Simulation summary

Q: What does N12 give for LaYNi2 (Pm)?
A: The atomic volume is 21 Å3/atom.

Task: estimate the r2SCAN+rVV10 result for VCo3 (Pm-3m).
Answer: atomic volume 10 Å3/atom
In the lab, VCo3 (P6/mmm) shows a volume of 11.21 Å³/atom (diffraction).

Q: What does HISS give for Fe2CoGe (P4/mmm) (ε_biax = +1% in the (100) plane)?
A: The atomic volume is 14 Å3/atom.

Task: estimate the BLYP result for Ba3SrCa2F6 (C2/m).
Answer: atomic volume 27 Å3/atom

Q: What does DFT (r2SCAN) give for In2GaAlSb4 (Pmm2)?
A: The atomic volume is 32 Å3/atom.

Task: estimate the MACE-MPA-0 (machine-learned potential) result for KCdClBr2 (P21/m) (remark: doubtful: it relaxed to a cell whose proportions differ from the given one's by over 8%).
Answer: atomic volume 34 Å3/atom

Q: What does SevenNet-l3i5 (machine-learned potential) give for CuAl4 (R-3m)?
A: The atomic volume is 15 Å3/atom.

Q: What does DFT (r2SCAN) give for KScO2 (P6_3/mmc)?
A: The atomic volume is 14 Å3/atom.